YRuO3 (Pnma)
functional: PBEsol
bulk modulus: 208 GPa

CrLiSe2, film, in (11-20) orientation,, approx. thickness: 7 Å, orientation: {110} (parent cubic basis), substitution: Na for outermost Li
functional: HSE06
largest spin moment on one atom: 3.175 μB

Zn4Mg2Se2S3Te (Cm, monoclinic)
functional: LDA
remark: doubtful: it includes the strain energy of another functional's geometry
energy of mixing from Mg2Zn4Se5Te and Mg2Zn4S5Te in the Cm structure: -0.477 meV/atom

Ni5Co2Fe (Cmmm, orthorhombic)
functional: LDA
density of states within about 0.4 eV of the Fermi level: 1.269 states/eV per atom
spin polarisation near the Fermi level: -60.27 %
largest spin moment on one atom: 2.648 μB

ordered ZrS1.5Se0.5 (Pmn21, orthorhombic), free-standing 2D crystal, 1L
functional: mBEEF
computed band gap: 1.3 eV

LaInPo2 (Amm2), (110) surface, 9.7 Å film
functional: HSE06
mean distance to the nearest neighbour: 3.094 Å
distance between the film's outermost nuclei: 8.350 Å
shortest distance between two atoms: 2.938 Å

paramelaconite (Cu4O3), W dopant on a Cu site (W_Cu) (4-fold site), 1 in every 16 substituted
functional: PBEsol
remark: doubtful: it relaxed to a cell whose proportions differ from the given one's by over 8%
density of states within about 0.4 eV of the Fermi level: 0.449 states/eV per atom
spin polarisation near the Fermi level: 4.64 %
net spin moment of the cell: 0.182 μB
largest spin moment on one atom: 0.336 μB

NbWV2S8 (P3m1), Y substituting for Nb, 1 in 4
functional: rVV10
density of states within about 0.4 eV of the Fermi level: 0.371 states/eV per atom
spin polarisation near the Fermi level: -26.81 %
net spin moment of the cell: 7.068 μB
largest spin moment on one atom: 0.844 μB

cubic lanthanum oxide, Eu dopant on a La site (Eu_La) (site 1 of 2), 1 in every 16 substituted
functional: PBEsol
substitution energy: 1.3 eV

AgAlTe2 (I-42d), As substituting for Te, 1 in 16
functional: PBEsol
remark: doubtful: the moment doesn't fit the electron count, so bands are partly filled on this k-mesh
net spin moment of the cell: 0.707 μB
largest spin moment on one atom: 0.107 μB

(100)-oriented ScSeS surface (P-1, triclinic), 14.9 Å thick layer
functional: HSE12
computed smallest direct gap: 1.907 eV

NpN (Fm-3m)
functional: r2SCAN
density of states within about 0.2 eV of the Fermi level: 1.502 states/eV per atom
mean Fermi velocity: 1.991 10⁵ m/s
spin polarisation near the Fermi level: 61.32 %
largest spin moment on one atom: 3.269 μB
experimental value: ordered moment 1.4 μB (for Np, on a polycrystal)

ZrFe4Si2 (P42/mnm)
functional: HSE06
net magnetic moment: 1.6 μB/atom

Ti2WB2 (P4/mbm)
functional: PET-OMat-S (machine-learned potential)
volume: 12 Å³/atom

FeCuCa2O3S, film, in (100) orientation,, ≈8 Å thick, Fe → Co substitution at the outermost Fe sites
functional: optPBE-vdW
spin polarisation near the Fermi level: -34.09 %
largest spin moment on one atom: 3.095 μB

ZrPdGe (Pnma), Al substituting for Ge, 1 in 8
functional: r2SCAN
computed gap between filled and empty levels: 0.000 eV

Hf2N (dihafnium nitride) (Pnnm, orthorhombic)
functional: r2SCAN+D3(BJ)+SOC
computed band gap: 0.0 eV

(110)-oriented CuRuNb surface (I4mm, tetragonal), 4.6 Å thick layer
functional: HISS
density of states within about 0.2 eV of the Fermi level: 0.586 states/eV per atom

Zn5Mg3S5Te3 (P3m1, trigonal), Sb dopant on a S site (Sb_S) (site 5 of 5), 1 in every 15 substituted
functional: r2SCAN+D3(BJ)-ATM
substitution energy: 2.6 eV

InAuO2 (R-3m, rhombohedral), neutral In antisite on the Au site (In_Au), 28-atom host supercell
functional: vdW-DF-cx
density of states within about 0.4 eV of the Fermi level: 0.066 states/eV per atom

C40 titanium disilicide (P6222, hexagonal), Cd dopant on a Si site (Cd_Si), 5.56% Cd-doped
functional: HSE06
density of states within about 0.4 eV of the Fermi level: 0.367 states/eV per atom

Nb2B3 (Cmcm, orthorhombic), Zr dopant on a Nb site (Zr_Nb) (7-fold site), 25% Zr-doped
functional: HSEsol+SOC
density of states within about 0.4 eV of the Fermi level: 0.229 states/eV per atom

ZnSrBaAs2 (Cmc21, orthorhombic), neutral vacancy on the As sublattice (V_As) (6-fold site), 30-atom host supercell
functional: HSE06
computed widest gap near the Fermi level: 0.591 eV
computed gap between filled and empty levels: 0.000 eV

AcOBr (P4/nmm), neutral Br vacancy, 24-atom cell, from the pure elements
functional: MACE-MPA-0+D3(BJ) (machine-learned potential)
formation energy: 4.1 eV

Sr6SiSn2 (P31m, trigonal), neutral vacancy on the Sn sublattice (V_Sn), 27-atom supercell, referenced to the pure elements
functional: PET-OMat-S (machine-learned potential)
formation energy: 2.2 eV

ordered GeSe0.75Te0.25 (P21/m, monoclinic), free-standing 2D crystal, 1L
functional: r2SCAN+rVV10
formation energy: 0.0 eV/atom

Nb4B2SnAs (P-6m2, hexagonal)
functional: TM
density of states within about 0.2 eV of the Fermi level: 0.398 states/eV per atom

(001)-oriented MgBaO2 surface (Pnma, orthorhombic), 18.0 Å thick layer
functional: HISS+SOC
ionization energy: 6.2 eV

ordered W3Se1.5S0.5 (Amm2, orthorhombic)
functional: rev-vdW-DF2
remark: doubtful: it includes the strain energy of another functional's geometry
formation energy: 0.1 eV/atom

(11-20)-oriented ReCsCl6 surface (R-3, rhombohedral), 14.0 Å thick layer
functional: HSE06
remark: doubtful
electron affinity: 6.3 eV

Ba5Se4Te (Immm), (100) surface, 9.4 Å film
functional: r2SCAN
electron affinity: 1.9 eV

ordered Sc0.625Al0.375N (P2/m, monoclinic), P dopant on a N site (P_N) (site 2 of 4), 1 in every 16 substituted
functional: MACE-MPA-0 (machine-learned potential)
substitution energy: 4.0 eV